Simulation summary

formula & symmetry & system & method & remark & result & observed \\
\hline
InIr$_2$U$_2$(100) surface & P4/mbm & 3.8 Å thick layer & DFT-PBEsol & - & magnetic moment per atom 0.79 μB per atom & - \\
UH2O4 & Cmce & Pu substituting for U, 1 in 8 & DFT (r2SCAN) & doubtful & computed largest gap near E$_F$ 1.372 eV & - \\
MgMnC2O6 & R-3 & S substituting for O, 1 in 18 & PBEsol+U & - & net magnetic moment of the simulation cell (spin only) 15 Bohr magnetons; largest atomic spin magnetic moment 4.672 Bohr magnetons & - \\
GeRuTa & P-6m2 & neutral missing ruthenium atom (VRu), 36-atom supercell, referenced to the pure elements & DFT-PBEsol & - & defect formation enthalpy ΔH$_f$ 2.44 eV & - \\
LuRhSn(10-10) surface & P-62m & 6.5 Å thick layer & hybrid DFT (HSE06) & doubtful: it includes the strain energy of another functional's geometry & specific surface energy 1.50 J/m2 & - \\
BiGaO3 & Pnma & (001) surface, 10.8 Å film & SCAN+rVV10 & doubtful: the cells may differ in a second way, such as a distortion that only some of them made, so their differences needn't come from the stated change & ionization potential 5.10 eV & - \\
C$_2$NNa$_2$P & Pmm2 & - & optB88-vdW & doubtful: it includes the strain energy of another functional's geometry & formation energy referenced to the Pmmn phases of NaCN and NaCP 78.18 meV per atom & - \\
Mg3Cd5S6Se2 & Cm & neutral S vacancy (site 3 of 6), 32-atom cell, from the pure elements & rev-vdW-DF2 & doubtful: it includes the strain energy of another functional's geometry & defect formation enthalpy ΔH$_f$ 2.70 eV & - \\
Ir$_3$Y$_5$ & Cc & calcium at the yttrium position (CaY) (5-fold site), 1 in every 20 substituted & DFT-PBEsol & - & substitutional energy 0.53 eV & - \\
Al$_2$B$_2$CrMn & C2/m & - & TM & doubtful: it includes the strain energy of another functional's geometry & formation energy referenced to the Cmmm phases of MnAlB and CrAlB 0.913 meV per atom & - \\
Ag$_7$Cu$_3$(110) surface & P4mm & 6.0 Å thick layer & DFT-PBEsol & - & electron work function 4.58 eV & - \\
CuC4N2H4Cl2 & - & sheet & DFT-PBEsol & - & largest atomic spin magnetic moment 0.531 Bohr magnetons & - \\
Ag4In4Se5S3 & P1 & - & hybrid DFT (HSE06) & - & average nearest-neighbor distance around Se (CN = 4) 2.640 Å & - \\
Ti4CrGe3 & I4/mcm & (101) surface, 4.4 Å film & DFT-PBEsol & - & specific surface energy 2.04 J/m2 & - \\
Rb2KNb3O9 & P3m1 & - & MACE-MPA-0 (machine-learned potential) & - & stiffness matrix element C11 169.4 GPa; stiffness matrix element C12 59.38 GPa; stiffness matrix element C13 33.50 GPa; stiffness matrix element C33 184.2 GPa; stiffness matrix element C44 21.38 GPa & - \\
Al2B6P2Sb5As & Cm & - & DFT (r2SCAN) & - & average nearest-neighbor distance around As (CN = 4) 2.220 Å; average nearest-neighbor distance around Sb (CN = 4) 2.392 Å & - \\
Na$_2$O$_6$SiTe & R3 & vanadium at the tellurium position, 1 in every 4 substituted & r2SCAN+D3(BJ) & - & substitutional energy -2.19 eV & - \\
CHf$_6$N$_2$(11-20) surface & P-31m & 11.1 Å thick layer & rev-vdW-DF2 & doubtful: it includes the strain energy of another functional's geometry & specific surface energy 2.76 J/m2 & - \\
GeMg$_2$PtSr & I4mm & indium at the magnesium position (InMg), 1 in every 10 substituted & DFT (r2SCAN) & - & density of states within about 0.4 eV of the Fermi energy 0.389 states/eV per atom & - \\
LiNbO3-type ZnGeO3 & R3c & Sn substituting for Ge, 1 in 8 & DFT (r2SCAN) & - & a 5.049 Å; c 13.20 Å; mean distance between the dopant and its 6 nearest neighbours 2.038 Å; ΔV/V (per-atom volumes) 2.483 % & - \\
AgCaGaMg(110) surface & F-43m & 7.3 Å thick layer & hybrid DFT (HSE06) & - & density of states within about 0.2 eV of the Fermi energy 0.429 states/eV per atom & - \\
AgGdGe & P-62m & - & DFT-PBEsol & - & density of states within about 0.4 eV of the Fermi energy 0.379 states/eV per atom; spin polarisation in the vicinity of the Fermi level -40.72 %; largest atomic spin magnetic moment 6.996 Bohr magnetons & - \\
BaIn$_6$Ir$_4$ & - & (001)-oriented slab, about 10 Å thick, orientation given in the ordered crystal's axes, with aluminum in place of the outermost indium & DFT-PBEsol & - & average nearest-neighbor distance 2.574 Å; thickness t measured between outermost atomic centres 8.228 Å; shortest interatomic distance between a substituted site and the remainder of the film 2.445 Å & - \\
Cd$_{12}$Hg$_4$PS$_{15}$ & Imm2 & - & r2SCAN+D3(BJ)-ATM & doubtful & largest atomic spin magnetic moment 0.130 Bohr magnetons & - \\
Hf$_5$Ir$_6$Mg & C2/m & ruthenium at the iridium position (RuIr) (next to 6 Hf, 4 Ir and 2 Mg), 1 in every 12 substituted & DFT (r2SCAN) & - & substitutional energy 0.30 eV & - \\
LaSiZn & P-6m2 & gold at the zinc position (AuZn), 1 in every 8 substituted & hybrid DFT (HSE06) & - & density of states within about 0.4 eV of the Fermi energy 0.499 states/eV per atom & - \\
HfGeO4 & Cmmm & (010) surface, 6.6 Å film & HSE06@PBE & - & electron affinity (EA) 4.92 eV & - \\
stishovite (SiO2) & P42/mnm & Na substituting for Si, 25% Na & hybrid DFT (HSE06) & - & computed largest gap near E$_F$ 3.769 eV; computed ε(lowest unoccupied) − ε(highest occupied) 0.000 eV; net magnetic moment of the simulation cell (spin only) 3 Bohr magnetons; largest atomic spin magnetic moment 0.699 Bohr magnetons & undoped SiO2 (P42/mnm): optical gap = 8.75 eV (single crystal, 290 K, optical absorption threshold) \\
Ge$_8$SSeSn$_4$Te$_{10}$ & Cm & - & hybrid DFT (HSE06) & doubtful: it includes the strain energy of another functional's geometry & E$_{form}$ -0.12 eV atom⁻¹ & - \\
Na3ScF6 & P21/c & (001) surface, 4.1 Å film & DFT (r2SCAN) & - & electron affinity (EA) 0.81 eV & - \\
NiSb$_3$Ti$_5$ & P6$_3$/mcm & hafnium at the titanium position (HfTi) (8-fold site), 1 in every 20 substituted & DFT (LDA) & doubtful: it includes the strain energy of another functional's geometry & substitutional energy 0.30 eV & - \\
IrSiTa & Pnma & - & DFT (r2SCAN) & - & a 6.398 Å; lattice parameter b 3.782 Å; c 7.275 Å & a = 6.381, b = 3.787, c = 7.268 Å (diffraction, on the paper's own axes) \\